MACE-MPA-0+D3(BJ) (machine-learned potential) run on BeBrCl (Pbam, no. 55), -2% uniaxial deformation along [001] finished: E_strained − E_unstrained = 1.541 meV/atom, uniaxial stress (+ tensile, − compressive) = -0.961 GPa
GGA-PBEsol run on ordered Ge0.25Si0.75 (P-4m2, no. 115), +1.2% equibiaxial strain in (100) finished: calculated energy gap = 0.16 eV
DFT-LDA run on Fe2BaS4 (I4/m, no. 87), -0.5% uniaxial deformation along [001] finished: lattice parameter a = 7.279 Å, c lattice constant = 4.929 Å, crystallographic density D_x = 4.798 g/cc, mean nearest-neighbor separation = 2.245 Å, shortest bond length from Fe to its first coordination sphere = 2.088 Å, maximum distance from Fe to its first-shell neighbors = 2.088 Å
r2SCAN+rVV10 run on Sn2SrPbO6 (P-6m2, no. 187), external pressure of 3 GPa finished: calculated E_g (direct) = 3.190 eV
HSE06@PBE run on HfZn2GeO6 (R3, no. 146), external pressure of 4 GPa finished: calculated E_g (direct) = 5.124 eV
GGA-PBE run on HfAl2SnO6 (P4/mmm, no. 123), external pressure of 2 GPa finished: relative volume variation = -1.005 %
r2SCAN meta-GGA run on aluminum chloride (AlCl3), two-dimensional structure, in-plane strain: -1%, biaxial (remark: without LO-TO splitting) finished: highest optical phonon frequency at Γ = 502 cm⁻¹
GGA-PBE run on HoMn6Ge6 (P6/mmm) finished: lattice parameter a = 5.182 Å, c lattice constant = 8.121 Å [experimental value: a = 5.23, c = 8.155 Å]
GGA-PBE run on MnCoCuGe2 (Pmma, no. 51) finished: net magnetic moment μ = 0.00 μB/atom
GGA-PBEsol run on TaTi (Cmmm, no. 65), -0.8% uniaxial deformation along [100] finished: lattice parameter a = 3.203 Å, cell length b = 4.607 Å, c lattice constant = 4.611 Å, crystallographic density D_x = 11.17 g/cc, mean nearest-neighbor separation = 2.806 Å, shortest bond length from Ti to its first coordination sphere = 2.806 Å
GGA-PBEsol run on AgTi2 (I4/mmm, no. 139) (remark: without LO-TO splitting) finished: highest optical phonon frequency at Γ = 300 cm⁻¹
PET-OMAD-S (machine-learned potential) run on CuGaPCl (I212121), -1.5% biaxial strain in the (001) plane finished: E_strained − E_unstrained = 2.320 meV/atom, mean biaxial stress (tension positive) = -1.161 GPa
GGA-PBE run on Ti4Ge3C (Pm, no. 6) finished: electronic density of states near the Fermi level (within about 0.2 eV) = 0.551 states/eV per atom
HSE06@PBE run on Ge4SSe3 (Pm), +2.4% biaxial strain in the (001) plane finished: calculated energy gap = 1.49 eV [experimental value: GeS0.25Se0.75 (alloy, Pnma): band gap = 1.27 eV (nanostructure, diffuse reflectance)]
r2SCAN meta-GGA run on NbAl5 (P6322) (remark: without LO-TO splitting) finished: highest optical phonon frequency at Γ = 378 cm⁻¹
GGA-PBE run on Nb2AlC MAX phase (P63/mmc), on the lattice of Nb2GaC finished: electronic density of states near the Fermi level (within about 0.2 eV) = 0.409 states/eV per atom